DFT results

* AsTeSe2 [P1]: r²SCAN calculated density 4.08 g/cm3, signed distance to the hull of all other phases (positive above) 37 meV per atom, atomisation energy per atom 2.61 eV/atom
* trigonal Al2IrO6 [#150]: r²SCAN heat of formation -2.10 eV/atom
* CeTiGe [P4/nmm]: r²SCAN net magnetization 0.85 Bohr magnetons per atom
* rhombohedral CeB2C [#166]: r²SCAN heat of formation -0.60 eV/atom
* HfTaNb14 [Cmmm]: r²SCAN calculated density 9.44 g/cm3, signed distance to the hull of all other phases (positive above) 19 meV per atom, atomisation energy per atom 6.51 eV/atom, electronic density of states at the Fermi level N(E_F) 1.40 per eV per atom
* ThCr2Si2-type ScCo2Si2: r²SCAN K_0 172 GPa
* rhombohedral GeSe [R3m]: r2SCAN+rVV10 heat of formation -0.19 eV/atom [experiment: GeSe (Pnma): formation enthalpy -50.3 kJ/mol (298.15 K, fluorine combustion calorimetry)]
* tetragonal Al2CS [#122]: r²SCAN heat of formation -0.72 eV/atom
* FeGa4Al [I4/mcm]: the RPA on the volume (on r2SCAN's orbitals) RPA equilibrium volume 15.80 Å³/atom
* ZnMnSe2 [R3m]: HSE06 computed band-gap energy 2.41 eV
* β-strontium cyanamide: diffusion Monte Carlo on cohesion (with LDA's fixed nodes) DMC cohesive energy 5.69 eV/atom
* triclinic Cd3Zn2TeSe4 [#1]: HSE06+D3 computed minimum direct band gap 1.81 eV, computed energy gap including spin-orbit interaction 1.65 eV, calculated density 5.75 g/cm3, signed distance to the hull of all other phases (positive above) 18 meV per atom
* orthorhombic tantalum oxyphosphate [#19], spin-unpolarized: r2SCAN+U+rVV10 average volume per atom 14.1 Å³/atom [experiment: TaO(PO4) (P21/c): volume 14.08 Å³/atom (diffraction)]
* monoclinic Ca2C3 [#12]: r2SCAN+rVV10 average volume per atom 14.4 Å³/atom
* tetragonal MnCoGa [#107]: r²SCAN heat of formation -0.25 eV/atom
* cubic potassium antimonide: diffusion Monte Carlo on cohesion (with LDA's fixed nodes) DMC cohesive energy 1.88 eV/atom
* monoclinic ZrTiC [#12]: r²SCAN calculated density 5.49 g/cm3, signed distance to the hull of all other phases (positive above) 49 meV per atom, atomisation energy per atom 6.70 eV/atom, electronic density of states at the Fermi level N(E_F) 0.64 per eV per atom
* trigonal PdThS2 [#156]: rev-vdW-DF2 calculated density 7.33 g/cm3, signed distance to the hull of all other phases (positive above) 143 meV per atom
* rhombohedral Fe2Co2Al (11-20) surface [#166]: r²SCAN workfunction 4.76 eV
* CdBeS2 [Pna21]: r2SCAN+rVV10 heat of formation -0.99 eV/atom
* hexagonal Ca2NI [#194]: r²SCAN average volume per atom 22.8 Å³/atom
* monoclinic CeY4S7 [#8]: r²SCAN (remark: the magnetic order is undecided) maximum local magnetic moment 1.03 μ_B, μ_0M_s 0.04 T, magnitude of the spin polarization at the Fermi level 43 %
* stannite CuZn2GaS4: r²SCAN average volume per atom 19.1 Å³/atom [experiment: volume 19.03 Å³/atom (299 K, diffraction)]
* orthorhombic Cs2Se3 [#36]: r2SCAN+rVV10 calculated density 4.51 g/cm3, signed distance to the hull of all other phases (positive above) -35 meV per atom, atomisation energy per atom 2.95 eV/atom
* hexagonal Co2CuGe2 [#187]: r²SCAN maximum local magnetic moment 1.41 μ_B, μ_0M_s 0.00 T, magnitude of the spin polarization at the Fermi level 0.00 %, energy gain of the FM state over the most stable alternative spin configuration -22.5 meV per magnetic atom
* tetragonal gadolinium cuprate [#139]: r²SCAN critical strain at the ideal tensile strength 32 %, σ_ideal (tension ∥ c) 36.3 GPa
* monoclinic Zr2MoO6 [#12]: HSE06 computed minimum direct band gap 1.78 eV
* tetragonal ReRh2Pt2 [#139]: r²SCAN average volume per atom 14.5 Å³/atom
* orthorhombic lithium magnesium nitride: r²SCAN calculated density 2.43 g/cm3, signed distance to the hull of all other phases (positive above) -63 meV per atom, atomisation energy per atom 3.47 eV/atom [experiment: LiMgN (antifluorite type): density 2.41 g/cm³]
* tetragonal aluminium arsenate [#82]: HSE06 computed minimum direct band gap 6.69 eV
* half-Heusler HfNiSn [F-43m], (210) surface, no spin: r2SCAN+rVV10 surface energy 2.46 J/m^2
* BaCd2O3 [Pmmn]: r2SCAN+rVV10, harmonic min ω_opt(Γ) (r2SCAN, < 0 if imaginary) 47 cm⁻¹, highest optical phonon frequency at the Gamma point calculated with r2SCAN without LO/TO splitting 556 cm⁻¹, lowest r2SCAN phonon frequency at zone-boundary points q = G/2 (negative if imaginary) 23 cm⁻¹, most negative vibrational frequency with the r2SCAN meta-GGA (0 if all frequencies are real) 0 cm⁻¹, maximum phonon frequency (r2SCAN) 560 cm⁻¹, average phonon frequency (r2SCAN) 224 cm⁻¹